DFT results

r²SCAN+rVV10 run on GeSe (P63mc) finished: calculated band gap Eg = 1.38 eV [lab value: GeSe (Pnma): band gap 1.0 eV (single crystal, optical absorption)]
HSE06 run on La2Si2O7 (C2/m) finished: calculated band gap Eg = 6.22 eV
HSE06 run on CaO4Sr (C2/m, No. 12) finished: calculated band gap Eg = 5.12 eV
HSE06 run on Cl10Mg3Rb4 (I4/mmm, No. 139) finished: calculated band gap Eg = 6.02 eV
HSE06 run on AlCaO6TiY (P2_1, No. 4) finished: calculated band gap Eg = 5.10 eV
HSE06 run on NiRb2Te2 (C2/m, No. 12) finished: calculated band gap Eg = 1.44 eV
HSE06 run on CsNaWOF6 (Cmc21) finished: calculated band gap Eg = 6.94 eV
r2SCAN run on Mo2Ge3Si (P4mm) finished: calculated band gap Eg = 0.00 eV